Calculations on AlBNP (#160) with PET-OMAD-S (machine-learned potential) yield an elastic modulus C44 of 69.84 GPa, an isotropic Poisson ratio (VRH) of 0.247, a polycrystalline longitudinal sound velocity of 9.998 km/s, an aggregate shear-wave velocity V_S of 5.797 km/s and a θ_D from the mean sound velocity of 850.9 K. With PET-OMAD-S (machine-learned potential), we obtain for KLiSe (P4/nmm) an elastic modulus C44 of 13.68 GPa, an isotropic Poisson ratio (VRH) of 0.242, a polycrystalline longitudinal sound velocity of 3.938 km/s, an aggregate shear-wave velocity V_S of 2.298 km/s and a θ_D from the mean sound velocity of 263.9 K. With PBEsol, we obtain for face-centered cubic iridium an elastic modulus C44 of 283.7 GPa, an isotropic Poisson ratio (VRH) of 0.241, a polycrystalline longitudinal sound velocity of 5.617 km/s, an aggregate shear-wave velocity V_S of 3.281 km/s and a θ_D from the mean sound velocity of 448.5 K. In experiments on it, the C44 is 256 GPa (single crystal, 300 K), the Poisson's ratio is 0.262 (A1 (fcc)), the longitudinal speed of sound is 5.444 km/s (298 K, quasi-isotropic), the transverse speed of sound is 3050 m/s, or 3.05 km/s (fcc) and the Debye temperature is 420 K (low-temperature value). With PBEsol, we obtain for zircon-type ScPO4 (I41/amd) an elastic modulus C44 of 99.00 GPa, a maximum phonon frequency at Γ (simulation cell) of 1055 cm⁻¹, an isotropic Poisson ratio (VRH) of 0.282, a polycrystalline longitudinal sound velocity of 8.698 km/s, an aggregate shear-wave velocity V_S of 4.790 km/s and a θ_D from the mean sound velocity of 726.8 K. With PBEsol, we obtain for ordered Cd₀.₅Zn₀.₅O (#156) an elastic modulus C44 of 18.04 GPa, an isotropic Poisson ratio (VRH) of 0.403, a polycrystalline longitudinal sound velocity of 4.876 km/s, an aggregate shear-wave velocity V_S of 1.970 km/s and a θ_D from the mean sound velocity of 275.9 K. With PBEsol, we obtain for GaBSb₂ (#115) an elastic modulus C44 of 53.74 GPa, an isotropic Poisson ratio (VRH) of 0.247, an estimated Vickers hardness (empirical correlation) of 6.575 GPa, a polycrystalline longitudinal sound velocity of 4.695 km/s, an aggregate shear-wave velocity V_S of 2.720 km/s and a θ_D from the mean sound velocity of 316.7 K. Calculations on Ga3P2Sb (I-4m2) with PET-OMAD-S (machine-learned potential) yield an elastic modulus C44 of 46.22 GPa, an isotropic Poisson ratio (VRH) of 0.269, an estimated Vickers hardness (empirical correlation) of 5.402 GPa, a polycrystalline longitudinal sound velocity of 4.856 km/s, an aggregate shear-wave velocity V_S of 2.729 km/s and a θ_D from the mean sound velocity of 319.6 K. Calculations on PdTi (#123) with SevenNet-0 (machine-learned potential) yield an elastic modulus C44 of 42.54 GPa, an isotropic Poisson ratio (VRH) of 0.441, a polycrystalline longitudinal sound velocity of 4.599 km/s, an aggregate shear-wave velocity V_S of 1.495 km/s and a θ_D from the mean sound velocity of 202.0 K. With PBEsol, we obtain for L21 ScCu₂Al (on the lattice of ScCu2Ga) an elastic modulus C44 of 77.41 GPa, an isotropic Poisson ratio (VRH) of 0.306, a polycrystalline longitudinal sound velocity of 5.886 km/s, an aggregate shear-wave velocity V_S of 3.113 km/s and a θ_D from the mean sound velocity of 427.8 K. With LDA, we obtain for AuAgCd₂ (#225) an elastic modulus C44 of 60.59 GPa and an isotropic Poisson ratio (VRH) of 0.427. With RPBE, we obtain for fluorite-type PtGa2 (Fm-3m) an elastic modulus C44 of 26.90 GPa, an isotropic Poisson ratio (VRH) of 0.398, a polycrystalline longitudinal sound velocity of 3.581 km/s, an aggregate shear-wave velocity V_S of 1.476 km/s and a θ_D from the mean sound velocity of 187.8 K. With PBEsol, we obtain for c-boron nitride an elastic modulus C44 of 459.8 GPa, an isotropic Poisson ratio (VRH) of 0.122, an estimated Vickers hardness (empirical correlation) of 58.89 GPa, a polycrystalline longitudinal sound velocity of 16.06 km/s, an aggregate shear-wave velocity V_S of 10.54 km/s and a θ_D from the mean sound velocity of 1905 K. When it is measured, the C44 is 480 GPa, the Poisson's ratio is 0.15 (cubic), the Knoop hardness is 4700 kgf/mm², or 46.09 GPa (cubic), the longitudinal speed of sound is 16000 m/s (zinc blende, orientational average, inelastic X-ray scattering), the transverse speed of sound is 11200 m/s (zinc blende, orientational average, inelastic X-ray scattering) and the Debye temperature is 1700 K (zincblende). With PET-OMat-S (machine-learned potential), we obtain for LiBeSb (#129) an elastic modulus C44 of 20.34 GPa, an isotropic Poisson ratio (VRH) of 0.293, a polycrystalline longitudinal sound velocity of 3.833 km/s, an aggregate shear-wave velocity V_S of 2.074 km/s and a θ_D from the mean sound velocity of 263.1 K. Calculations on hexagonal titanium diboride (at 2.5 GPa) with PET-OMAD-S (machine-learned potential) yield an elastic modulus C44 of 246.2 GPa, an isotropic Poisson ratio (VRH) of 0.123, a polycrystalline longitudinal sound velocity of 11.31 km/s, an aggregate shear-wave velocity V_S of 7.412 km/s and a θ_D from the mean sound velocity of 1195 K. As measured, TiB2 (P6/mmm) at ambient pressure has a C44 of 260 GPa (single crystal, dynamic resonance), a Poisson's ratio of 0.11 (polycrystal), a longitudinal speed of sound of 11.3 km/s (ceramic, average over several tests, plate impact tests), a transverse speed of sound of 7450 m/s (ceramic, ultrasonic) and a Debye temperature of 1024 K. Calculations on ScAlAs₂ (#156) with PET-MAD-S 1.6 (machine-learned potential) yield an elastic modulus C44 of 5.13 GPa, an isotropic Poisson ratio (VRH) of 0.408, a polycrystalline longitudinal sound velocity of 4.656 km/s, an aggregate shear-wave velocity V_S of 1.836 km/s and a θ_D from the mean sound velocity of 209.9 K. Calculations on dolomite (CaMgC₂O₆) with PET-OMAD-S (machine-learned potential) yield an elastic modulus C44 of 39.28 GPa, an isotropic Poisson ratio (VRH) of 0.293, a polycrystalline longitudinal sound velocity of 7.271 km/s, an aggregate shear-wave velocity V_S of 3.931 km/s and a θ_D from the mean sound velocity of 594.1 K. As measured, it has a C44 of 39.1 GPa (Brillouin scattering), a Poisson's ratio of 0.292 (trigonal, 298 K, Hill average of single-crystal stiffnesses, ultrasonic pulse), a longitudinal speed of sound of 7.05 km/s (dolomite), a transverse speed of sound of 4.16 km/s (dolomite) and a Debye temperature of 602.5 K (single crystal, 298 K, from elastic constants, Hill average from single-crystal elastic constants, ultrasonic pulse). With PET-OMAD-S (machine-learned potential), we obtain for hexagonal close-packed elemental ruthenium (at 9 GPa) an elastic modulus C44 of 190.6 GPa, an isotropic Poisson ratio (VRH) of 0.256, a polycrystalline longitudinal sound velocity of 7.052 km/s, an aggregate shear-wave velocity V_S of 4.037 km/s and a θ_D from the mean sound velocity of 568.4 K. Experiment gives Ru (P63/mmc) at ambient pressure a longitudinal speed of sound of 6530 m/s and a transverse speed of sound of 3668 m/s (polycrystal, 293 K). Experiment gives Ru (hcp, P63/mmc) at ambient pressure a Poisson's ratio of 0.25 (298 K, annealed). Experiment gives Ru (hexagonal, P63/mmc) at ambient pressure a C44 of 189.2 GPa (single crystal, 293 K, ultrasonic) and a Debye temperature of 600 K (approximate). Calculations on NiIr₃ (#123) with PET-OMat-S (machine-learned potential) yield an elastic modulus C44 of 206.2 GPa, an isotropic Poisson ratio (VRH) of 0.259, a polycrystalline longitudinal sound velocity of 5.177 km/s, an aggregate shear-wave velocity V_S of 2.952 km/s and a θ_D from the mean sound velocity of 408.9 K. With PET-OMAD-S (machine-learned potential), we obtain for SrFI (P4/nmm) an elastic modulus C44 of 10.83 GPa, an isotropic Poisson ratio (VRH) of 0.229, a polycrystalline longitudinal sound velocity of 2.869 km/s, an aggregate shear-wave velocity V_S of 1.702 km/s and a θ_D from the mean sound velocity of 188.8 K. With PET-OMat-S (machine-learned potential), we obtain for IrCu (#187) an elastic modulus C44 of 48.47 GPa, an isotropic Poisson ratio (VRH) of 0.339, a polycrystalline longitudinal sound velocity of 4.568 km/s, an aggregate shear-wave velocity V_S of 2.253 km/s and a θ_D from the mean sound velocity of 316.3 K. With PET-OMat-S (machine-learned potential), we obtain for AlB2-type vanadium diboride (#191) an elastic modulus C44 of 210.9 GPa, an isotropic Poisson ratio (VRH) of 0.170, a polycrystalline longitudinal sound velocity of 10.70 km/s, an aggregate shear-wave velocity V_S of 6.748 km/s and a θ_D from the mean sound velocity of 1112 K. In the lab, it shows a Debye temperature of 693 K (calorimetric, low temperature, acoustic modes only convention, low-temperature heat capacity). Calculations on CaGaGeH (#156) with PBEsol yield an elastic modulus C44 of 39.42 GPa, an isotropic Poisson ratio (VRH) of 0.194, a polycrystalline longitudinal sound velocity of 5.025 km/s, an aggregate shear-wave velocity V_S of 3.096 km/s and a θ_D from the mean sound velocity of 395.7 K. With PET-OMAD-S (machine-learned potential), we obtain for chalcopyrite copper indium disulfide an elastic modulus C44 of 34.84 GPa, an isotropic Poisson ratio (VRH) of 0.360, a polycrystalline longitudinal sound velocity of 4.597 km/s, an aggregate shear-wave velocity V_S of 2.151 km/s and a θ_D from the mean sound velocity of 262.2 K. When it is measured, the Debye temperature is 273 K (roquesite, extrapolated to 0 K). Calculations on Ga2NP (P3m1) with PET-OMAD-S (machine-learned potential) yield an elastic modulus C44 of 49.16 GPa, an isotropic Poisson ratio (VRH) of 0.278, an estimated Vickers hardness (empirical correlation) of 8.526 GPa, a polycrystalline longitudinal sound velocity of 6.098 km/s, an aggregate shear-wave velocity V_S of 3.380 km/s and a θ_D from the mean sound velocity of 449.7 K.